Simulation summary

Within r²SCAN+U, tetragonal Cs4F11Ni2Tl3 (I4/mmm) is found to have a magnetic moment of 0.00 Bohr magnetons per atom.
Cs2CrSnCl6 (I4/mmm) was studied in r²SCAN+U+rVV10, where its density equals 3.67 g/cm³ and its E_compound − E_competing phases equals 29 meV/atom.
orthorhombic CsF2OTl (Cmcm) was studied in HSE06, where its magnetic moment equals 0.00 Bohr magnetons per atom.
Within r²SCAN+rVV10, half-Heusler MnPdTe is found to have an E_f of -0.45 eV per atom.
IO2 (P21/c) was studied in r²SCAN+rVV10, harmonic, where its lowest optical phonon frequency ω_opt(Γ) in r2SCAN (< 0 if imaginary) equals 46 cm⁻¹, its r2SCAN maximum zone-center phonon frequency without the nonanalytic correction equals 831 cm⁻¹, its lowest phonon frequency at cell-doubling wave vectors from r2SCAN (negative values denote imaginary modes) equals 27 cm⁻¹, its frequency of the leading phonon instability in r²SCAN (negative, 0 if no mode is unstable) equals 0 cm⁻¹, its r²SCAN maximum phonon frequency ω_max equals 831 cm⁻¹ and its centre of gravity of the r²SCAN vibrational density of states equals 319 cm⁻¹. As measured, IO2 (P21/c) has a highest zone-centre phonon of 830 cm⁻¹ (Raman spectroscopy).
Within r²SCAN+U, Rh2O3(II)-type Ga2O3 (spin polarisation off) is found to have a density of 6.63 g/cm³. Measurements on Ga2O3 (α, R-3c) find a density of 6.46 g/cm³.
cubic Co2NbZn (Fm-3m) was studied in r2SCAN, where its average volume per atom equals 13.0 Å³/atom.
Within r²SCAN+rVV10, tetragonal O3SeTh2 (P4/nmm) is found to have an average volume per atom of 16.8 Å³/atom.